First-principles data

Sn4N4Cl3Br, sheet
functional: hybrid DFT (HSE06)
remark: doubtful
valence band maximum below the vacuum level: 7.25 eV

CdZnGa4O8 (cadmium zinc gallium oxide) (F-43m, cubic), +2.4% uniaxial strain along [110]
functional: SCAN
energy difference ΔE with respect to the unstrained lattice: 3.313 meV per atom
longitudinal stress in uniaxial tension (+) or compression (−): 4.367 GPa

KNaGeAs2 (Ima2, orthorhombic)
functional: DFT (LDA)
ΔHf: -0.35 eV atom⁻¹

Sc2InAlN4 (I-4m2), +1.6% biaxial strain in the (100) plane, other dimensions held
functional: DFT-PBEsol
energy difference ΔE with respect to the unstrained lattice: 8.104 meV per atom
mean in-plane stress (negative in compression): 7.323 GPa

Pb3HgSe4 (lead mercury selenide) (R3m, rhombohedral)
functional: DFT-PBEsol
mass density: 6.714 g cm⁻³
average nearest-neighbor distance ⟨dNN⟩: 2.797 angstrom
a-axis length: 4.316 angstrom
c lattice constant: 52.34 angstrom
average distance from the Pb site to its 4 nearest neighbors: 2.951 angstrom

SnGe2S3 (C2/m, monoclinic)
functional: MACE-MPA-0 (machine-learned potential)
lowest Γ-point phonon frequency excluding acoustic modes (imaginary reported as negative): -81.90 cm⁻¹

Al4B4N4As3P (P-6m2, hexagonal), +3% biaxial strain in the (0001) plane
functional: r2SCAN+D3(BJ)-ATM
lowest Γ-point phonon frequency excluding acoustic modes (imaginary reported as negative): -32.02 cm⁻¹

Cs2SnI6 (cesium tin iodide) (Fm-3m, cubic), -1% uniaxial strain along [111]
functional: WC
volume: 40.6 Å3/atom
lab value: unstrained Cs2SnI6 (Fm-3m): volume = 43.67 Å³/atom (293 K, diffraction)

V3MnCP2 (P-62m, hexagonal)
functional: DFT-PBE
calculated lowest unoccupied minus highest occupied band energy on the Brillouin-zone sampling grid (can exceed the band gap, 0 if smaller than 0.1 eV): 0.00 eV

Pb2HfTiO6 (lead hafnium titanium oxide) (P4mm, tetragonal)
functional: DFT-PBEsol
ΔHf: -2.54 eV atom⁻¹

SrPbZr2O6 (strontium lead zirconium oxide) (Pmm2, orthorhombic), +1.6% biaxial strain in the (010) plane
functional: DFT-PBE
energy difference ΔE with respect to the unstrained lattice: 4.644 meV per atom
mean in-plane stress (negative in compression): 3.129 GPa

GeSi3 (P2/m, monoclinic)
functional: SevenNet-0 (machine-learned potential)
lowest Γ-point phonon frequency excluding acoustic modes (imaginary reported as negative): 100.2 cm⁻¹

MnP-type FeAs (Pnma, orthorhombic)
functional: MACE-MPA-0 (machine-learned potential)
ΔHf: -0.23 eV atom⁻¹
lab value: formation enthalpy = -43.51 kJ/mol (westerveldite, 298.15 K)

rutile MgF2 (P42/mnm), -1% biaxial strain in the (001) plane
functional: PET-MAD-S 1.6+D3(BJ) (machine-learned potential)
volume: 10.6 Å3/atom
lab value: unstrained MgF2 (P42/mnm): volume = 10.87 Å³/atom (diffraction)

1T-TaSe2 (P-3m1, trigonal), -2.25% biaxial strain in the (0001) plane
functional: PBE+D3(BJ)
remark: without LO-TO splitting
highest-frequency Γ mode without LO–TO splitting: 277 cm⁻¹

InGa2Al3N6 (P3m1), -2.4% biaxial strain in the (10-10) plane
functional: PBE0
calculated band-gap energy: 3.23 eV

TiGa intermetallic (P4/nmm, tetragonal)
functional: DFT (r2SCAN)
lowest Γ-point phonon frequency excluding acoustic modes (imaginary reported as negative): 37.75 cm⁻¹

NbSiC2 (P63mc, hexagonal)
functional: DFT-PBE
volume: 12.4 Å3/atom

Ca3Co2Ge3 (Cmcm)
functional: DFT-PBE
maximum spin magnetic moment on a single atom: 0.000 Bohr magnetons

GeHf3O8 (Amm2)
functional: LAK
calculated band-gap energy: 3.13 eV

LuCrAsS (P4/nmm, tetragonal)
functional: PET-OMat-S (machine-learned potential)
remark: doubtful: it relaxed to a cell whose proportions differ from the given one's by over 8%
GH: 20.28 GPa
modulus of elasticity (Hill average): 52.85 GPa
ν_VRH: 0.303
vL (polycrystal): 3.224 km/s
polycrystalline transverse sound velocity: 1.713 km/s
elastic Debye temperature θD: 209.7 K

La3AlC (Pm-3m), -3% biaxial strain in the (001) plane
functional: DFT-PBE
energy difference ΔE with respect to the unstrained lattice: 20.46 meV per atom
mean in-plane stress (negative in compression): -4.092 GPa

AlIn4GaS6 (aluminum indium gallium sulfide), sheet
functional: DFT-PBE
remark: doubtful
valence band maximum below the vacuum level: 6.19 eV

GeSi3O8 (C2), +1.6% biaxial strain in the (001) plane, other dimensions held
functional: rigid-ion Morse (force field)
energy difference ΔE with respect to the unstrained lattice: 1.048 meV per atom
mean in-plane stress (negative in compression): 0.694 GPa

TiMoCN (R3m, rhombohedral)
functional: TPSS
DOS within ~0.2 eV of EF: 0.395 states/eV per atom
mean magnitude of the group velocity on the Fermi surface: 5.206 10⁵ m/s

Ti2CN (P4/mmm), +1% biaxial strain in the (100) plane
functional: DFT-PBE
volume: 10.0 Å3/atom

Al5GaN6 (P4/mmm)
functional: BLYP
remark: doubtful: it includes the strain energy of another functional's geometry
ΔHf: -1.15 eV atom⁻¹

CoNi2P3 (cobalt nickel phosphide) (Cmc21, orthorhombic)
functional: DFT-PBE
a-axis length: 10.16 angstrom
length of lattice vector b: 5.861 angstrom
c lattice constant: 4.914 angstrom

Al2AsSb (P-4m2, tetragonal), +2% uniaxial strain along [110]
functional: PET-MAD-S 1.6 (machine-learned potential)
remark: without LO-TO splitting
highest-frequency Γ mode without LO–TO splitting: 354 cm⁻¹

MgSiN2 (P3m1, trigonal)
functional: DFT-PBE
C33: 313.4 GPa
C44: 59.84 GPa

T2-MgAl2C2, -1.6% biaxial strain in the (11-20) plane
functional: PET-OMat-S (machine-learned potential)
volume: 11.2 Å3/atom
lab value: unstrained MgAl2C2 (P-3m1): volume = 11.49 Å³/atom (298 K, diffraction)

In4Ga3P6As (Cm, monoclinic)
functional: DFT (r2SCAN)
effective mass of electrons: 0.09 m0